Simulation summary

MoPd [Pmma] was studied in r²SCAN, where its density of electronic states g(E) within roughly 0.2 eV on either side of the Fermi level equals 0.769 states/eV per atom and its mean magnitude of the group velocity on the Fermi surface equals 3.938 10⁵ m/s.

Within PBEsol, ScAg4Al [F-43m] (remark: without LO-TO splitting) is found to have a highest phonon wavenumber at q = 0 (without LO–TO splitting) of 294 cm^-1.

Li2TeF6 [P-31m] was studied in SevenNet-l3i5+D3(BJ) (machine-learned potential), where its lowest q = 0 optical phonon frequency ν_opt (minus sign if imaginary) equals 77.17 cm^-1.

Within PBEsol, RbNaTe [P4/nmm] is found to have a calculated bandgap of 1.92 eV.

Within r²SCAN, RbSrCO3F [P-6m2] is found to have a lattice constant a of 5.291 Å, a c of 4.794 Å, a crystallographic density D_x of 3.602 g/cc, a ⟨d_NN⟩ of 1.847 Å, a d_min(F–first shell) of 2.397 Å and a largest F–ligand distance in the first coordination shell of 2.397 Å. As measured, it has a = 5.3, c = 4.79 Å (293 K, diffraction).

Within HSE06, CuScSi2O6 [R32] is found to have a lowest q = 0 optical phonon frequency ν_opt (minus sign if imaginary) of -151.1 cm^-1.

Within PBEsol, Rb2ZrCl4Br2 [I4/mmm] (remark: doubtful) is found to have a harmonic mean of the directional hole effective masses of 1.316 m₀.

Zr5Ga [P4/mmm] was studied in MS-PBEl, where its formation enthalpy equals -0.17 eV/atom.